Computed values

LDA run on TiAu₂ (I4/mmm) finished: magnetization M = 0.00 μB per atom
GGA-PBEsol run on BAs (boron arsenide) (I4̄m2), neutral O at an interstitial site, -0.8% biaxial (001) strain, 32-atom supercell, B-rich conditions (remark: doubtful: it includes the strain energy of another functional's geometry) finished: formation energy E_f = -0.40 eV
PBE+D3(BJ) run on ordered MoS₀.₅Se₁.₅ (Cm), 2D sheet, 1L finished: electron effective mass m* = 0.62 mₑ
GGA-PBEsol run on ReSTe (I4̄m2), neutral antisite Re on the S sublattice, 24-site supercell (remark: doubtful: the moment doesn't fit the electron count, so bands are partly filled on this k-mesh) finished: total spin moment ms of the cell = 2.666 μ_B, largest single-site spin moment (m_max) = 1.817 μ_B
LDA run on 6H-cadmium iodide (P3̄m1), 2D sheet, 4-layer slab finished: calculated energy gap = 1.96 eV; vs expt.: bulk CdI2 (phase not stated): band gap = 3.1 eV (bulk)
GGA-PBEsol run on RhCoAl₂ (P4/mmm), neutral antisite Rh on the Co sublattice, 32-site supercell finished: near-Fermi-level density of states (DOS, window half-width ≈ 0.4 eV) = 0.368 states/eV per atom, electron spin polarization in an energy window around EF = 8.17 %, total spin moment ms of the cell = 1.16 μ_B, largest single-site spin moment (m_max) = 0.247 μ_B
PBE0@PBE run on ordered Cd₀.₅Zn₀.₅F₂ (Cmmm) finished: calculated min. direct gap = 6.195 eV
WC run on AgAu₂ (Immm), (010) face, thickness t = 6.1 Å finished: near-Fermi-level density of states (DOS, window half-width ≈ 0.2 eV) = 0.281 states/eV per atom
rigid-ion Morse (force field) run on ZrGeO₄ (zirconium germanate) (Cmmm), (010) face, thickness t = 13.4 Å finished: surface energy σ = 2.14 J/m^2
LDA run on TaC (tantalum carbide), film, in (001) orientation,, approx. thickness 9 Å, Zr instead of the outermost Ta finished: WF = 3.51 eV
r²SCAN run on PtPdSi2 (P21/m), (010) surface, 3.6 Å film (remark: doubtful: it includes the strain energy of another functional's geometry) finished: surface energy σ = 1.27 J/m^2
GGA-PBE run on hexagonal cesium magnesium chloride (P6₃/mmc), (112̄0) face, thickness t = 7.4 Å finished: calculated energy gap = 4.76 eV; vs expt.: bulk CsMgCl3 (P63/mmc): band gap = 8.5 eV
r²SCAN run on Mg₂SnS₃ (Immm), (010) face, thickness t = 8.2 Å finished: EA = 3.23 eV
GGA-PBE run on HfZrN2 (P-6m2), C substituting for N (next to 6 Hf), 5.56% C finished: lattice parameter a = 3.175 Å, lattice constant c = 16.43 Å, ⟨d⟩ from the doped site to its 6 NNs = 2.275 Å, volume change per atom = 0.395 %
LDA run on Si₄CGe₃ (P1), B incorporated on the C sublattice, 1 of 4 replaced finished: lattice parameter a = 3.630 Å, lattice parameter b = 6.410 Å, lattice constant c = 6.434 Å, ⟨d⟩ from the doped site to its 4 NNs = 2.066 Å, volume change per atom = 0.676 %
GGA-PBE run on rock-salt zirconium nitride, (110) face, thickness t = 9.8 Å finished: surface energy σ = 2.51 J/m^2
GGA-PBE run on TiW₂ (Fmmm) finished: mean atomic volume = 16.2 Å^3/atom
r²SCAN run on Rb3KH2F2 (I4/mmm), neutral H vacancy, 32-atom cell finished: calculated largest spacing between adjacent energy levels near the Fermi level = 2.246 eV, calculated highest occupied to lowest unoccupied eigenvalue gap = 1.046 eV
GGA-PBEsol run on rock-salt CaSe (Fm-3m), Pb substituting for Ca, 1 in 16 finished: substitution energy = 3.19 eV
GGA-PBEsol run on LaAu (Cmcm), (010) face, thickness t = 11.4 Å finished: near-Fermi-level density of states (DOS, window half-width ≈ 0.2 eV) = 1.020 states/eV per atom
GGA-PBEsol run on ordered Cd₀.₅Zn₀.₅Te (P4̄m2), neutral missing Cd atom, 32-site supercell finished: mean outward NN displacement Δr around the defect = -0.292 Å, largest host-atom relaxation distance = 0.303 Å
GGA-PBEsol run on Ni (nickel) (Fm3̄m), (001) face, thickness t = 5.2 Å finished: WF = 5.03 eV; vs expt.: work function = 5.22 eV ((001) face)
GGA-PBE run on Pt2Mo-type VNi₂ (Immm), (110) face, thickness t = 10.3 Å finished: surface energy σ = 2.24 J/m^2
AM05 run on In₃AlGa₂Se₃Te₃, 2D sheet (remark: doubtful) finished: EA = 4.28 eV
GGA-PBEsol run on CaF2-type platinum dialuminide, (110) face, thickness t = 6.3 Å finished: surface energy σ = 1.54 J/m^2
AM05 run on stumpflite (PtSb) finished: near-Fermi-level density of states (DOS, window half-width ≈ 0.2 eV) = 0.477 states/eV per atom
GGA-PBE run on ordered Zr₀.₅Ti₀.₅GeSi (C2), (100) face, thickness t = 8.7 Å finished: near-Fermi-level density of states (DOS, window half-width ≈ 0.2 eV) = 0.459 states/eV per atom
GGA-PBEsol run on vaesite (nickel disulfide), (001) face, thickness t = 11.0 Å finished: WF = 4.95 eV
GGA-PBEsol run on Si7Ge (P-43m) finished: polycrystalline shear modulus in the Voigt-Reuss-Hill approximation = 59.77 GPa, Young's modulus (Voigt–Reuss–Hill average) = 147.0 GPa, ΔH_mix from the Fd3̄m end members Ge and Si = 7.269 meV per atom, νH = 0.230, theoretical Vickers hardness (Hv, empirical model) = 9.025 GPa, vL (polycrystal) = 7.896 km s⁻¹
GGA-PBE run on In₆TeSe₃S₂, 2D sheet finished: calculated energy gap = 1.69 eV
GGA-PBE run on rock-salt NaBr (Fm-3m), S substituting for Br, 1 in 16 finished: substitution energy = 3.07 eV
PBEsol+D3(BJ) run on Bi4Se3Te3 (Cm) finished: calculated highest occupied to lowest unoccupied eigenvalue gap = 0.116 eV